DFT results

BaIrRhC2 (I-4m2) by LDA (VWN) => N(E) within ~0.2 eV of EF 0.212 states/eV per atom
beta-NaFeO2-type MgSiN2, +2.4% axial strain along [100] at fixed cross-section by r2SCAN meta-GGA => static εr 9 [expt.: unstrained MgSiN2 (Pna21): static permittivity = 10 (powder)]
Zr3N4 (C2/m) by r2SCAN meta-GGA => Voigt–Reuss–Hill shear modulus 115.3 GPa, Young's modulus E in the Hill approximation 288.6 GPa, Hill-averaged Poisson ratio 0.252, polycrystalline longitudinal elastic wave velocity vl 7.774 km s⁻¹, polycrystalline shear wave velocity 4.478 km s⁻¹ [expt.: Zr3N4 (Pnma): Young's modulus = 171.5 GPa (film, mean of five paired hardness and modulus readings)]
CaSc2Ni3 (P4/mmm) by DFT (PBEsol) => ΔHf -0.3 eV/atom
Hf2TiSiC4 (P3m1) by SCAN+rVV10 => electron effective mass m* 0.52 mₑ
CsAlS2 (C2/c), [010] axis strained uniaxially by +1.6% by sX-LDA => calculated band gap Eg 3.8 eV
MnPbF6 (P-1), cell parameters taken from MnSnF6 by HSE06 hybrid DFT => total magnetic moment per atom 0.0 μB per atom
Cd2Mg2S3Se (Pmm2), at 1 GPa by r2SCAN meta-GGA => cell parameter a 4.112 angstrom, lattice parameter b 4.121 angstrom, unit-cell edge length c 11.52 angstrom, D_calc 3.814 g/cm^3, average distance from each atom to its closest neighbor 2.480 angstrom, shortest Se–neighbor distance in the first coordination shell 2.540 angstrom
Be2Cd3SSe4 (Imm2) by PET-MAD-S 1.6 (machine-learned potential) => wavenumber of the lowest-lying optical phonon at the Brillouin zone centre (negative if imaginary) 42.20 cm^-1
Sc3CuGa2AlGe2 (Amm2) by r2SCAN meta-GGA => intrinsic resistivity at 300 K 36 micro-ohm cm
ScNi4Ag (F-43m) by PBEsol+U => cell volume per atom 13 Å^3/atom
Tl4Bi (P-3m1) by HSE06 hybrid DFT => calculated band gap Eg 0.0 eV